Calculated properties

OFR2 run on CsCl-type AgMg finished: C33 = 93.2 GPa, C44 = 56.4 GPa, C66 = 56.4 GPa [measured: C44 49.4 GPa (beta', single crystal, 200 K)]
vdW-DF2 run on Si finished: C33 = 144 GPa, C44 = 75.5 GPa, C66 = 75.5 GPa [measured: C33 165.7 GPa (single crystal, literature standard; sample axes, axes 1 and 2 not cube axes), C44 79.56 GPa (cubic, single crystal)]
AM05 run on Mg3Al2Si3O12 in Ia-3d finished: C33 = 278 GPa, C44 = 85.1 GPa, C66 = 85.1 GPa [measured: C44 91.6 GPa (pyrope, garnet, single crystal, 298 K)]
LDA run on zinc-blende GaAs in F-43m finished: C33 = 117 GPa, C44 = 58.6 GPa, C66 = 58.6 GPa [measured: C44 60 GPa (cubic)]
r²SCAN+rVV10 run on hcp Tb in P63/mmc finished: C33 = 85.8 GPa, C44 = 25.7 GPa, C66 = 27.4 GPa [measured: C33 74.39 GPa (α, close-packed hexagonal, single crystal, 300 K), C44 21.6 GPa (295 K, measured values compiled by Hearmon)]
r²SCAN run on hcp Ru in P63/mmc finished: C33 = 694 GPa, C44 = 198 GPa, C66 = 205 GPa [measured: C33 624 GPa (hexagonal, single crystal, 298 K), C44 182.2 GPa (single crystal, 295 K, picosecond acoustics), C66 191.3 GPa (hcp, single crystal, 173 K)]
optB88-vdW run on O12P3RbTi2 in R-3c finished: C33 = 225 GPa, C44 = 80.9 GPa, C66 = 48.7 GPa
r²SCANh run on Al2MnO4 spinel finished: C33 = 283 GPa, C44 = 112 GPa, C66 = 112 GPa [measured: C44 124.9 GPa (single crystal, Brillouin scattering)]
B3LYP run on B2 TmZn finished: C33 = 98.2 GPa, C44 = 49.0 GPa, C66 = 49.0 GPa [measured: C44 52.2 GPa (300 K)]
revPBE+D3 run on InLi in Fd-3m finished: C33 = 46.3 GPa, C44 = 36.3 GPa, C66 = 36.3 GPa [measured: C44 26.66 GPa (single crystal, 293 K, ultrasonic)]
revPBE run on body-centered orthorhombic BeH2 finished: C33 = 81.4 GPa, C44 = 29.5 GPa, C66 = 20.2 GPa
B3LYP run on AlGdO3 perovskite finished: C33 = 377 GPa, C44 = 142 GPa, C66 = 157 GPa